First-principles data

## tetragonal NaBTiO$_4$ [No. 82]
GGA-PBEsol results
remark: doubtful
hole eff. mass (directional harmonic avg.): 3.353 m_0

## MgCdZnO3 [P3m1], +0.75% uniaxial strain along [1-100]
HSE results
calculated minimum direct band gap: 1.994 eV

## cubic BAs, under +3.38% shear between [110] and [001]
GGA-PBEsol results
energy relative to the unstrained structure: 7.251 meV atom⁻¹
shearing stress: 5.070 GPa

## tetragonal Ga$_8$Sb$_3$As$_5$ [No. 119]
r²SCAN results
Tr(κ$_L$)/3 at room temperature: 22.54 W/m·K
κ$_L$ perpendicular to c at room temperature: 22.48 W/m·K
c-axis lattice thermal conductivity at room temperature: 22.66 W/m·K
average κ$_L$ at room temperature (isotopically pure): 22.93 W/m·K

## Ba2SrCaCu [P4/mmm]
r²SCAN+SOC results
N(E) within ~0.2 eV of E$_F$: 0.915 states/eV per atom

## β-SrAl$_2$O$_4$ [No. 182]
MS2 results
formation energy from the elements: -3.20 eV/atom
expt.: SrAl2O4 (P21): formation enthalpy -2325 kJ/mol (298 K, Barin's thermochemical tables)

## tetragonal Ti$_2$ReB$_2$ [No. 127]
r²SCAN+SOC results
volume per atom: 11.1 Å3/atom
expt.: volume 11.09 Å³/atom (diffraction)

## hexagonal RbCuSe [No. 187]
r²SCAN results
remark: doubtful
hole eff. mass (directional harmonic avg.): 0.353 m_0

## cubic CsRbTe [No. 216]
GGA-PBEsol results
ε$_s$: 6.2

## orthorhombic Tl$_2$PdCl$_3$Br [No. 38], -1.6% [001] uniaxial strain
r²SCAN results
volume per atom: 31.6 Å3/atom

## hexagonal TaTiSi [No. 189], with the lattice vectors of ZrTiSi
BLYP results
N(E) within ~0.2 eV of E$_F$: 0.976 states/eV per atom

## Ba2ScSbO6 [Fm-3m], +2.25% biaxial strain in the (001) plane
N12 results
lowest ω$_{opt}$(Γ) (< 0 if imaginary): 85.12 cm-1
⟨ε$_∞$⟩: 4.416
static refractive index n(0) averaged over directions: 2.101
linear birefringence (e-ray index minus o-ray index): 0.009

## hexagonal KAgTe [No. 187]
PET-MAD-S 1.6 (machine-learned potential) results
VRH shear modulus G: 14.79 GPa
E$_{Hill}$: 37.53 GPa
C11: 75.30 GPa
C12: 35.11 GPa
C13: 6.44 GPa
C33: 31.94 GPa

## Ag2AcScSe4 [P2/m]
GGA-PBEsol results
m$_e$*: 0.48 m_0

## cubic InRhPdZn [No. 216]
GGA-PBEsol results
volume per atom: 15.1 Å3/atom

## monoclinic Ba$_2$LaNbO$_6$ [No. 12]
HSE results
calculated E$_{gap}$: 4.58 eV